Simulation summary

rev-vdW-DF2 run on CuPt-ordered In0.5Al0.5P, +1.5% uniaxial strain parallel to [11-20] finished: volume = 23.6 Å^3/atom
PBE run on tetragonal Au2Cu2InBi (No. 107) finished: N(E) within ~0.2 eV of EF = 0.342 states/eV per atom
r²SCAN run on orthorhombic ordered Ta0.5Nb0.5P (No. 44), (010) biaxial strain, ε = +1.2% finished: volume = 16.1 Å^3/atom
PET-OMat-S (machine-learned potential) run on tetragonal ScYN2 (No. 123) finished: shear modulus (VRH average) = 130.3 GPa, polycrystalline Young's modulus (Hill) = 311.3 GPa, elastic constant C11 = 344.6 GPa, elastic constant C12 = 76.65 GPa, elastic constant C13 = 86.96 GPa, elastic constant C33 = 340.5 GPa
r²SCAN run on rock-salt TiC (remark: without LO-TO splitting) finished: maximum zone-center phonon frequency (no LO-TO splitting) = 508 cm⁻¹
HSE06@PBE run on MoTe4Br, sheet finished: theoretical electronic band gap = 1.50 eV
HSE06@PBE run on rhombohedral Li2BiNbO6 (No. 146) finished: theoretical smallest valence-to-conduction band gap at the same k-point = 3.260 eV
TPSS run on trigonal WReS2Se2 (No. 156) finished: theoretical electronic band gap = 0.00 eV
PBE run on tetragonal Nb5Ge3, (110) biaxial strain, ε = -3% finished: εzz (z normal to the (110) plane) = 2.322 %
optB88-vdW run on CsCl-type CsBr finished: conduction-band effective mass = 0.30 m₀
rigid-ion Morse (force field) run on zircon (ZrSiO4), (100) biaxial strain, ε = +3% finished: volume = 11.4 Å^3/atom [measured: unstrained ZrSiO4 (I41/amd): volume = 10.93 Å³/atom (diffraction)]
PBEsol run on orthorhombic Ti2TaVSi8 (No. 21) finished: N(E) within ~0.4 eV of EF = 0.314 states/eV per atom
PBEsol run on cubic Mg4Ag3Au (No. 229), (001) biaxial strain, ε = -1.5% finished: N(E) within ~0.2 eV of EF = 0.286 states/eV per atom
HSEsol run on monoclinic MgZn2S3 (No. 9) finished: theoretical electronic band gap = 3.79 eV
PBEsol run on rhombohedral Ag6GaAlF12 (No. 166) finished: length of lattice vector a = 6.236 Å, c-axis lattice parameter = 24.48 Å, crystallographic density Dx = 5.872 g/cm³, mean NN distance = 2.031 Å
PBEsol run on rock-salt MgTe finished: shear modulus (VRH average) = 33.16 GPa, polycrystalline Young's modulus (Hill) = 81.58 GPa, polycrystalline Poisson's ratio ν (Hill average) = 0.230, vL (polycrystal) = 4.395 km/s, transverse sound velocity vt of the polycrystalline aggregate = 2.602 km/s, elastic-constant Debye temperature TD = 290.6 K
MACE-MPA-0+D3(BJ) (machine-learned potential) run on rhombohedral InGaAl2S6 (No. 146) finished: volume = 18.4 Å^3/atom
PET-OMat-S (machine-learned potential) run on rhombohedral KLaSTe (No. 160) finished: wavenumber of the lowest-lying optical phonon at the Brillouin zone centre (negative if imaginary) = 81.92 cm⁻¹
MACE-MPA-0 (machine-learned potential) run on Pd8Ge3Si (Pmm2), at 16 GPa finished: volume = 14.0 Å^3/atom
PBE+D3(BJ) run on orthorhombic Ta2WMoS8 (No. 25), +0.8% uniaxial strain parallel to [100] finished: N(E) within ~0.4 eV of EF = 0.410 states/eV per atom, strain energy = 0.692 meV/atom, axial stress under uniaxial loading (tensile positive) = 1.634 GPa
HSEsol run on orthorhombic Gd3CeO4 (No. 38) finished: theoretical electronic band gap = 0.00 eV
PBE run on RuNbS4, sheet finished: E_vac − EF = 5.01 eV
r²SCAN run on rhombohedral InBPSb (No. 160) finished: elastic constant C33 = 189.0 GPa, elastic constant C44 = 40.11 GPa, polycrystalline Poisson's ratio ν (Hill average) = 0.235, Vickers hardness HV from an empirical formula = 7.452 GPa, vL (polycrystal) = 5.200 km/s, transverse sound velocity vt of the polycrystalline aggregate = 3.060 km/s
PET-OMat-S (machine-learned potential) run on CuInO2 (P4mm), at 8 GPa finished: volume = 11.6 Å^3/atom [measured: CuInO2 (R-3m) at ambient pressure: volume = 13.60 Å³/atom (diffraction)]